First-principles data

crystal; symmetry; case; experiment; functional; remark; result
orthorhombic antiperovskite Ca3SiO; Pnma; [100] axis strained uniaxially by -1.5%; unstrained Ca3SiO (Pnma): volume 20.98 Å³/atom (diffraction); DFT-PBEsol; -; average volume per atom 20 Å³/atom
Mo2SnC; R3m; -; -; PET-OMAD-S (machine-learned potential); without LO-TO splitting; top zone-centre optical mode 615 cm⁻¹
RuZrVN2; R3m; -; -; PET-OMat-S (machine-learned potential); without LO-TO splitting; top zone-centre optical mode 584 cm⁻¹
C7H4Cl2O; P21; -3% biaxial strain in the (001) plane; -; rVV10; -; average electron effective mass 2.98 m₀
Lu3Ga2Al2N7; R3m; -; -; BEEF-vdW; -; harmonic mean of the directional hole effective masses 0.413 m₀
B3 MgSe; -; +3% biaxial strain parallel to (001); -; PET-OMat-S (machine-learned potential); -; "strain energy per atom 6.189 meV per atom; mean in-plane stress σ∥ (positive = tensile) 1.243 GPa"
In4AlP4Sb; Imm2; -1.5% biaxial strain in the (001) plane; -; DFT (r2SCAN); -; calculated Eg 0.6 eV
InAl5P3Sb3; P3m1; -1.6% biaxial strain parallel to (0001); -; PET-OMat-S (machine-learned potential); -; average volume per atom 25 Å³/atom
MnZn3Te4; R3m; FM configuration; -; DFT-PBEsol; -; net magnetic moment μ 0.6 μ_B/atom
RuGa2; P4/mmm; -; -; MACE-MPA-0 (machine-learned potential); -; average volume per atom 17 Å³/atom
Ba2Na2Te2Se; C2/m; -; -; AM05; -; calculated Eg 2.0 eV
La3Te4; R-3m; -; -; PET-MAD-S 1.6 (machine-learned potential); doubtful: it includes the strain energy of another functional's geometry; formation energy from the elements -1.8 eV per atom